Computed values

- Pb₂Sc₂Se₅ (P3̄m1): rev-vdW-DF2 E_form -1.1 eV per atom
- In₂Ga₂As₃Sb (Pm), +1% isotropic strain within the (001) plane: GGA-PBEsol volume 27 Å3/atom
- KLaCrO₄ (Cmmm), spin-restricted: GGA-PBEsol (remark: doubtful: it includes the strain energy of another functional's geometry) total energy with respect to the ferromagnetically initialized calculation 353.8 meV per Cr atom
- Y₃Si₆N₁₁ (P4bm), -2.25% isotropic strain within the (110) plane: GFN1-xTB (tight binding) (remark: doubtful) orientationally averaged effective hole mass (harmonic average) 4.124 m_e
- K2PdBr4 (I4/mmm): GGA-PBEsol crystallographic density Dx 3.913 g/cm³, mean NN distance 2.763 angstrom, a-axis length 5.181 angstrom, c-axis lattice parameter 15.94 angstrom, average first-shell bond length around the Br site 2.574 angstrom; vs experiment: K2PdBr4 (P4/mmm): density 3.559 g/cm³
- HfGeSi2O8 (P3m1): r²SCAN orientationally averaged effective hole mass (harmonic average) 1.987 m_e
- CdHgZnS3 (P3m1): GGA-PBE me* 0.07 m_e
- NbSSe (R3m): PBE+D3(BJ) volume 20 Å3/atom
- rutile-type FeF₂: GGA-PBE (remark: doubtful: it relaxed to a cell whose proportions differ from the given one's by over 8%) maximum local spin moment 3.512 μ_B; vs experiment: ordered moment 3.93 μB (rutile, single crystal, for Fe, high-energy nonresonant magnetic x-ray diffraction)
- hexagonal NiSe: GGA-PBEsol in-plane ρλ product 10.88 10⁻¹⁶ Ω m², product of resistivity and electron mean free path along the c direction 5.815 10⁻¹⁶ Ω m²
- BaTiO3 (Amm2), -1% biaxial strain in the (010) plane: PET-OMAD-S+D3(BJ) (machine-learned potential) volume 12 Å3/atom; vs experiment: unstrained BaTiO3 (Amm2): volume 12.85 Å³/atom (diffraction)
- SnGe₃Si₂N₈ (Pm), -1.6% isotropic strain within the (001) plane: CHGNet 0.3.0 (machine-learned potential) volume 13 Å3/atom
- InAlPSb (R3m), -2.4% biaxial strain in the (0001) plane: PET-OMat-S (machine-learned potential) volume 27 Å3/atom
- K₄Sb₂O₅ (Amm2), -2.4% strain applied along the [001] axis: GGA-PBE uniaxial stress σ (positive in tension) -0.882 GPa
- Li4ZrTiSi2O10 (P4mm), -1.2% biaxial strain in the (001) plane: RPBE theoretical Eg (direct) 3.735 eV
- InGaSeTe (P3m1): HSE06@PBE (remark: doubtful: the gap is so narrow that the bands may be crossed or inverted) theoretical Eg (direct) 0.199 eV